First-principles data

Compound; Space group; System; Method; Remark; Result; experiment
Pd3Fe5Pt2; No. 10; -; HSE; doubtful: the run may have ended in a false, metastable or unconverged electronic or spin state; "density of states within about 0.2 eV of the Fermi level 0.282 states/eV per atom; spin polarisation near the Fermi level -37.90 %"; -
PbSnZn2Se4; R3m; -; HSE; doubtful: it includes the strain energy of another functional's geometry; formation energy -0.47 eV per atom; -
AgCuAuSn; Pmmm; -; PET-OMat-S (machine-learned potential); -; bulk modulus 89 GPa; -
PdSrAs2O6; No. 160; -; rSCAN; -; volume 16.7 Å³ per atom; -
YCaB2S6; No. 148; -; SevenNet-0 (machine-learned potential); -; volume 23.0 Å³ per atom; -
C7H8Cl2O4; No. 5; at 4 GPa; HSE06+D3; -; "lattice constant a 13.56 Å; lattice constant b 8.458 Å; lattice constant c 9.171 Å; density 1.921 g/cm³; mean distance to the nearest neighbour 1.213 Å; shortest distance from Cl to its first shell of neighbours 1.734 Å"; C7H8Cl2O4 (C2): a = 14.253, b = 8.979, c = 9.711 Å (single crystal, 100 K, single-crystal X-ray diffraction, on the paper's own axes)
AmCl2; P21/c; -; EV93; doubtful; hole mass (harmonic mean over directions) 4.024 m_e; -
InSc2Y2N5; No. 71; -; WC; doubtful: it includes the strain energy of another functional's geometry; energy relative to the Imm2 order 4.914 meV/atom; -
TiCe2O6; No. 164; -; r2SCAN+rVV10; -; hole mass (harmonic mean over directions) 1.026 m_e; -
La2ScLuO6; Pm; -; GGA-PBEsol; -; volume 16.0 Å³ per atom; -
ZnPt4Mn; No. 123; -; DFT-LDA; not the ground state; magnetic moment 0.60 μB per atom; -
ZnAg4Sr; No. 187; -; HISS; -; calculated band gap 0.00 eV; -
BiNi2Mn; No. 123; -; PBEsol+DMFT; -; "largest lasting moment of a d shell in the paramagnet 3.630 μB; largest instantaneous moment of a d shell 3.752 μB"; -
MgNa2SnS4; P-42m; on the lattice of MgAg2SnS4; HSE; doubtful: two programs disagree under PBEsol; hole mass (harmonic mean over directions) 1.761 m_e; -
Nb3Cu4; I4/mmm; -; MS-B86bl; -; calculated band gap 0.00 eV; -
CoLaGe; No. 129; no spin; HISS; doubtful: it includes the strain energy of another functional's geometry; energy relative to the ferromagnetic start 819.9 meV per Co atom; -
HgMgGe2As4; No. 82; -; MACE-MPA-0 (machine-learned potential); -; "elastic constant C44 22.91 GPa; Poisson's ratio (Hill average) 0.350; longitudinal speed of sound in a polycrystal 3.764 km/s; transverse speed of sound in a polycrystal 1.808 km/s; elastic Debye temperature 204.0 K"; -
IrCo6Pt5; Cmmm; -; N12; doubtful: it includes the strain energy of another functional's geometry; formation energy -0.04 eV per atom; -
PtCo3Ni; R3m; -0.75% uniaxial strain along [010]; r²SCAN; -; "density of states within about 0.2 eV of the Fermi level 0.945 states/eV per atom; spin polarisation near the Fermi level -71.15 %; largest spin moment on one atom 1.956 μB"; -
SiGe; No. 115; -; r²SCAN; -; volume 21.3 Å³ per atom; -
SiSe2; No. 164; -; HSE06+D3(BJ); -; calculated band gap 1.09 eV; SiSe2 (phase not stated): band gap 2.4 eV
URuSn5; P4/mmm; -; GGA-PBEsol; without LO-TO splitting; highest zone-center phonon 193 cm⁻¹; -
SnGe; No. 51; -; r²SCAN; -; "lattice constant a 4.312 Å; lattice constant b 4.337 Å; lattice constant c 6.171 Å; density 5.506 g/cm³; mean distance to the nearest neighbour 2.599 Å"; -
Fe4TiHf2Ge4; No. 71; -; r²SCAN; doubtful; formation energy -0.35 eV per atom; -